With DFT (PBE), we obtain for ordered Sn0.5Si0.5O2 in C2, no. 5 (biaxial ε_∥ = -2%, (001) plane) a total energy per atom referenced to zero strain of 2.857 meV atom⁻¹ and a mean biaxial stress (tension positive) of -0.959 GPa.
With DFT (PBE), we obtain for ordered CdSe0.5Te0.5 in P3m1, no. 156 (biaxial ε_∥ = -1.5%, (0001) plane) an a-axis lattice constant of 4.464 Å, a lattice constant c of 7.506 Å, a calculated density of 5.530 g/cc, an avg. NN distance r_NN of 2.720 Å, a min. Cd–1NN distance of 2.680 Å and a maximum first-shell Cd–neighbour separation r_max of 2.862 Å.
Calculations on YHg in Pm-3m, no. 221 with PET-OMat-S (machine-learned potential) (remark: without LO-TO splitting) yield an ω_max(Γ) of 90 1/cm.
With r2SCAN meta-GGA, we obtain for BaSrHf2O6 in Fm-3m, no. 225 a total energy with respect to the P4/mmm configuration with 33% unlike-atom pairs of 3.810 meV atom⁻¹.
With PBE+D3(BJ), we obtain for TaMoS4 in P-6m2, no. 187 (biaxial ε_∥ = +2%, (0001) plane) a N(E) within ~0.2 eV of E_F of 0.401 states/eV per atom, a total energy per atom referenced to zero strain of 11.44 meV atom⁻¹ and a mean biaxial stress (tension positive) of 5.084 GPa.
With PET-OMAD-S (machine-learned potential), we obtain for HfZrTa2W2 in Pmma an incompressibility of 174 GPa.
With DFT (PBEsol), we obtain for ordered Si0.5Ge0.5 in R-3m, no. 166 (biaxially strained by -1.5% in the (11-20) plane, cell otherwise fixed) (remark: without LO-TO splitting) an ω_max(Γ) of 486 1/cm. When Si0.5Ge0.5 (diamond-type random alloy, Fd-3m) is measured, the highest zone-centre phonon is 490 cm⁻¹ (film, 300 K, Raman scattering).
With MACE-MPA-0 (machine-learned potential), we obtain for LiAlC2O6 in R-3, no. 148 (remark: without LO-TO splitting) an ω_max(Γ) of 1378 1/cm.
Calculations on InGaAl2O6 in R3, no. 146 (biaxial ε_∥ = -2.4%, (0001) plane) with DFT-LDA yield a calculated band gap of 3.52 eV.
With r2SCAN meta-GGA, we obtain for Nb2InC MAX phase (biaxial ε_∥ = +1.5%, (11-20) plane) a strain perpendicular to the (11-20) plane of -0.916 %.
Calculations on Mg4TiSnO8 in P2/m, no. 10 with DFT (PBEsol) yield an average distance from the Ti site to its 6 nearest neighbors of 1.977 Å.
With DFT (PBE), we obtain for LaCo2As2 in I4/mmm a Fermi-level density of states of 0.493 states/eV per atom, an electron spin polarization in an energy window around E_F of 7.24 % and a largest on-site spin moment of 0.798 Bohr magnetons.
With DFT (PBE), we obtain for K2NaCl3 in I4/mmm (-3% biaxial strain in the (001) plane, other dimensions held) a hole eff. mass (directional harmonic avg.) of 1.786 m_e, a total energy per atom referenced to zero strain of 11.12 meV atom⁻¹ and a mean biaxial stress (tension positive) of -1.756 GPa.
With DFT (PBEsol), we obtain for hexagonal InGaO3 in P63/mmc, no. 194 (+0.5% uniaxial strain parallel to [0001]) a static relative permittivity of 12.6.
With r2SCAN meta-GGA, we obtain for marcasite FeS2 (biaxial ε_∥ = +3%, (001) plane) a hole eff. mass (directional harmonic avg.) of 0.865 m_e, a total energy per atom referenced to zero strain of 24.77 meV atom⁻¹ and a mean biaxial stress (tension positive) of 9.531 GPa.
With DFT (PBEsol), we obtain for half-Heusler LaPtBi in F-43m, no. 216 (remark: without LO-TO splitting) an ω_max(Γ) of 135 1/cm.
Calculations on LiAsSe2 in C2/m, no. 12 (initial structure: P-1) with DFT (PBEsol) yield a calculated density of 4.847 g/cc, an avg. NN distance r_NN of 2.493 Å, an a-axis lattice constant of 7.697 Å, a lattice constant b of 7.680 Å, a lattice constant c of 5.568 Å and a lattice angle β of the conventional cell of 93.24 °.
Calculations on LiDySe2 in R-3m with DFT (PBEsol) yield a net magnetization of 1.25 μB/atom.
Calculations on Ni9Al2Ge in P4/mmm, no. 123 with DFT (PBE) (remark: doubtful) yield a N(E) within ~0.4 eV of E_F of 0.806 states/eV per atom.
With PET-OMat-S (machine-learned potential), we obtain for PtCd2 in Fm-3m, no. 225 an incompressibility of 82 GPa.
Calculations on InGaAl2S6 in R3, no. 146 with DFT (PBEsol) (remark: doubtful) yield an electron band mass of 0.14 m_e.
With GLLB-SC, we obtain for In2SeS in P-3m1 an electron band mass of 0.14 m_e.
With vdW-DF, we obtain for MgCd2Se3 in P21, no. 4 (+0.5% uniaxial strain parallel to [010]) a hole eff. mass (directional harmonic avg.) of 0.376 m_e.
With SevenNet-l3i5 (machine-learned potential), we obtain for In2GeSiO7 in Cm (-2% biaxial strain in the (010) plane) a total energy per atom referenced to zero strain of 5.612 meV atom⁻¹ and a mean biaxial stress (tension positive) of -3.384 GPa.
Calculations on BaSrGe2O6 in P4/mmm, no. 123 with MACE-MPA-0 (machine-learned potential) yield an incompressibility of 158 GPa.
With PET-OMat-S (machine-learned potential), we obtain for TiNiGeSi in Pmn21, no. 31 a lowest zone-center optical phonon frequency (negative if imaginary) of 72.77 1/cm.
Calculations on B6N5As in Cm with r2SCAN meta-GGA yield an atomic volume of 7.1 Å3/atom.
Calculations on In3Al5N8 in P3m1 with r2SCAN meta-GGA yield an atomic volume of 12.3 Å3/atom.
Calculations on Ti2GeSiO8 in C2/m, no. 12 with SevenNet-0 (machine-learned potential) yield a shear modulus (VRH average) of 120.4 GPa, a Young's modulus E in the Hill approximation of 303.4 GPa, a ν_H of 0.260, a polycrystalline longitudinal elastic wave velocity v_l of 8.992 km/s, a transverse acoustic velocity v_T in polycrystalline form of 5.122 km/s and a θ_D from elastic constants of 792.5 K.
Calculations on alpha-cristobalite GeO2 in P41212 with DFT (PBEsol) yield a c33 of 49.72 GPa, a c44 of 42.72 GPa, a ν_H of 0.152, a polycrystalline longitudinal elastic wave velocity v_l of 3.612 km/s, a transverse acoustic velocity v_T in polycrystalline form of 2.313 km/s and a θ_D from elastic constants of 313.6 K. Experiment gives GeO2 (amorphous) a Poisson's ratio of 0.21. Experiment gives GeO2 (rutile, P42/mnm) a longitudinal speed of sound of 8.56 km/s (298 K) and a transverse speed of sound of 4.9 km/s (298 K). Experiment gives GeO2 (tetragonal, P42/mnm) a Debye temperature of 870 K.
Calculations on CdHgS2 in P3m1 (+1.5% biaxial strain in the (0001) plane) with DFT (PBEsol) yield a strain perpendicular to the (0001) plane of -1.405 %.
Calculations on BaPtP in P213, no. 198 with DFT (PBEsol) yield an a-axis lattice constant of 6.524 Å, a calculated density of 8.693 g/cc, an avg. NN distance r_NN of 2.612 Å, a min. P–1NN distance of 2.353 Å and a maximum first-shell P–neighbour separation r_max of 2.353 Å. Measurements on BaPtP (P213) find a = 6.533 Å (SrSi2-type derivative).